DFT results

crystal & space group & system & functional & remark & result & observed \\
\hline
BaZrSiO5 & C2/c & neutral Ba-on-Zr antisite, 32-atom cell & DD-PBE0 & - & calculated widest gap near the Fermi level 3.203 eV; calculated gap between filled and empty levels 2.893 eV; net spin moment of the cell 2 μB; largest spin moment on one atom 0.585 μB & - \\
AsCuLi$_2$S$_4$ & I$\bar{4}$2m, No. 121 & Ni$_{Li}$, on 1 of 8 sublattice sites & B1WC & doubtful: the run may have ended in a false, metastable or unconverged electronic or spin state & calculated widest gap near the Fermi level 0.534 eV; calculated gap between filled and empty levels 0.000 eV; largest spin moment on one atom 0.805 μB & - \\
Al$_2$As$_3$B & I$\bar{4}$m2, No. 119 & Si$_{B}$, on 1 of 5 sublattice sites & PBEsol & - & calculated widest gap near the Fermi level 0.618 eV; calculated gap between filled and empty levels 0.000 eV & - \\
rhombohedral KNbO$_3$ & - & Ta$_{K}$, on 1 of 7 sublattice sites & r²SCAN & - & calculated widest gap near the Fermi level 1.965 eV; calculated gap between filled and empty levels 0.000 eV & - \\
CdTe & P42/mnm & - & LDA & - & calculated widest gap near the Fermi level 0.573 eV; calculated gap between filled and empty levels 0.573 eV & CdTe (F-43m): band gap 1.45 eV (bulk) \\
cubic perovskite F$_3$KNi & - & - & PBEsol & - & calculated widest gap near the Fermi level 1.299 eV; calculated gap between filled and empty levels 1.299 eV & band gap 6.2 eV (cubic perovskite, approximate value) \\
trigonal LiNbO$_3$ & - & La$_{Nb}$, on 1 of 8 sublattice sites & r²SCAN & doubtful & calculated widest gap near the Fermi level 2.498 eV & undoped LiNbO3 (R3c): optical gap 3.8 eV (optical absorption) \\
GaInO$_4$Zn & R3m, No. 160 & Hf$_{Zn}$, on 1 of 4 sublattice sites & HSE06 & - & calculated widest gap near the Fermi level 2.521 eV; calculated gap between filled and empty levels 0.000 eV & undoped GaInO4Zn (phase not stated): band gap 3.4 eV \\
tetragonal scheelite BiO$_4$V & - & As$_{V}$, on 1 of 4 sublattice sites & vdW-DF & - & calculated widest gap near the Fermi level 2.245 eV; calculated gap between filled and empty levels 2.245 eV & - \\
B4PAs2Sb & Pmm2 & S substituting for P, 1 in 8 & GFN1-xTB (tight binding) & - & calculated widest gap near the Fermi level 0.981 eV; calculated gap between filled and empty levels 0.000 eV & - \\
MgCu2SiS4 & Pmn21 & Rh substituting for Cu, 1 in 8 & HISS & doubtful & calculated widest gap near the Fermi level 2.833 eV & undoped MgCu2SiS4 (Pmn21): band gap 3.2 eV (powder, UV/Vis/NIR diffuse reflectance) \\
Co$_2$GaNb$_2$Sb & I$\bar{4}$2d, No. 122 & Hf$_{Nb}$, on 1 of 8 sublattice sites & HSE06 & - & calculated widest gap near the Fermi level 1.174 eV; calculated gap between filled and empty levels 0.000 eV & - \\